Calculated properties

At the r2SCAN+D3(BJ)-ATM level, H2 O2 S1 Se1 Y2 (space group Pm) shows a calculated smallest direct gap of 3.159 eV.
At the PBEsol0 level, InTaO4 (space group Cmmm) shows a calculated smallest direct gap of 4.756 eV.
At the WC level, In1 P1 S2 Se2 (space group C2) shows a calculated smallest direct gap of 1.831 eV.
At the SCAN level, Cd3 S1 Se2 (space group P3m1) shows a calculated smallest direct gap of 0.989 eV.
According to TASK, rock-salt BaO (space group Fm-3m) (+1% biaxial strain in the (001) plane, other dimensions held) has a calculated smallest direct gap of 3.352 eV. Experimentally, unstrained BaO (NaCl type, Fm-3m) has a smallest direct gap of 3.98 eV (single crystal, 2 K, direct gap at X point).
According to HSE06+D3(BJ), AsSeCl (space group P63mc) has a calculated smallest direct gap of 1.713 eV.
At the TASK level, Pd1 Sn1 Ti1 (space group F-43m) (on the lattice of HfPdSn) shows a calculated smallest direct gap of 1.206 eV.
At the DD-RSH-CAM level, Al2 Ga1 In1 N4 (space group C2/m) (at 5 GPa) shows a calculated smallest direct gap of 4.077 eV.
According to TPSSh, GaVO4 (space group P2/c) (on the lattice of InVO4) has a calculated smallest direct gap of 2.473 eV.
According to MS1, Mg1 O3 Zn2 (space group I-4m2) (+2% biaxial strain in the (001) plane) has a calculated smallest direct gap of 1.707 eV. Experimentally, Mg1 O3 Zn2 (alloy, P63mc) has a band gap of 3.99 eV (film, optical transmission).
According to HSE06, ordered Si0.3Ge0.7 (space group R3m) (+1% biaxial strain in the (0001) plane) has a calculated smallest direct gap of 0.947 eV, an energy relative to the unstrained cell of 2.672 meV/atom and a mean in-plane stress, positive in tension of 1.909 GPa.
At the HSE03 level, Mg3Zn5O8 (space group P3m1) shows a calculated smallest direct gap of 2.812 eV.
At the sX-LDA level, ZrSi2C3 (space group Imm2) (+1.5% uniaxial strain along [010]) shows a calculated smallest direct gap of 0.703 eV.
According to WC, wurtzite beryllium selenide has a calculated smallest direct gap of 3.903 eV. Experiment gives BeSe (zincblende, F-43m) a smallest direct gap of 5.5 eV (direct gap at zone centre).
At the HSE06 level, Au2 Cs3 P2 Rb1 (space group Pm) (+1.5% biaxial strain in the (001) plane) shows a calculated smallest direct gap of 1.454 eV.
According to r2SCAN, Al1 As1 O1 Zn1 (space group Pca21) has a calculated smallest direct gap of 1.224 eV.